| formula | space group | system | method | result | experimental value |
|---|---|---|---|---|---|
| AlBAs₂ | P4̄m2 | - | PBEsol | lattice constant a 3.642 Å; unit-cell edge length c 5.415 Å; crystal density 4.339 g/cc; mean nearest-neighbour distance 2.212 Å; shortest Al–neighbor distance in the first coordination shell 2.402 Å; longest center-to-vertex distance in the Al coordination polyhedron 2.402 Å | - |
| CaMg₂Sb₂ | C2/m | - | PBEsol | lattice constant a 8.034 Å; cell length b 4.648 Å; unit-cell edge length c 7.462 Å; crystal density 3.960 g/cc; mean nearest-neighbour distance 2.919 Å; average distance from Ca to its 6 nearest neighbors 3.230 Å | CaMg2Sb2 (Al2CaSi2 type, P-3m1): density 3.95 g/cm³ (direct density measurement) |
| C | Fd3̄m | 12 GPa | PBEsol | lattice constant a 3.524 Å; crystal density 3.647 g/cc; mean nearest-neighbour distance 1.526 Å; shortest C–neighbor distance in the first coordination shell 1.526 Å; longest center-to-vertex distance in the C coordination polyhedron 1.526 Å; volume change -2.516 % | C (diamond, Fd-3m) at ambient pressure: a = 3.56 Å, density 3.52 g/cm³ (CVD) |
| InI | Cmcm | - | r²SCAN | lattice constant a 4.878 Å; cell length b 12.88 Å; unit-cell edge length c 4.815 Å; crystal density 5.308 g/cc; mean nearest-neighbour distance 3.223 Å | a = 4.763, b = 12.781, c = 4.909 Å (diffraction, on the paper's own axes), density 5310 kg/m³ |